DFT results

monoclinic BaSrLa₂Zn₄Si₄ in C2/m was studied in SOGGA, where its volume equals 22.9 Å³/atom.
2H-zinc monosulfide was studied in DFT-r2SCAN, where its volume equals 19.6 Å³/atom. As measured, it has a volume of 19.81 Å³/atom (diffraction).
Within DFT-r2SCAN, tetragonal YScNb₂Ge₂ in P4mm is found to have a volume of 20.2 Å³/atom.
Within DFT-PBEsol, rhombohedral In₃Al₂As₃Sb₂ in R3m (+1.5% biaxial strain in the (10-10) plane) is found to have a volume of 29.0 Å³/atom.
Within DFT-r2SCAN, IrPt5 in P4/mmm is found to have a volume of 15.1 Å³/atom.
cubic aluminium arsenide (+1.5% biaxial strain in the (110) plane) was studied in rSCAN, where its volume equals 23.3 Å³/atom. When unstrained AlAs (F-43m) is measured, the volume is 22.67 Å³/atom (diffraction).
2H-tungsten(IV) selenide (at 3 GPa) was studied in r²SCAN+rVV10, where its volume equals 19.6 Å³/atom. In the lab, WSe2 (P63/mmc) at ambient pressure shows a volume of 20.15 Å³/atom (diffraction).
trigonal BAl₅N₄P₂ in P3m1 was studied in DFT-PBEsol, where its volume equals 12.1 Å³/atom.
tetragonal Ba₄PbTeSe₄ in I4/m was studied in DFT-PBEsol, where its volume equals 35.0 Å³/atom.
Within SCAN, Y2ScInN4 in P4mm (+2% biaxial strain in the (001) plane) is found to have a volume of 13.8 Å³/atom.
monoclinic Pb₂SnZnSe₄ in Pm was studied in DFT-r2SCAN, where its volume equals 31.4 Å³/atom.
orthorhombic BaSrCdF₆ in Imm2 was studied in r²SCAN+SOC, where its volume equals 16.2 Å³/atom.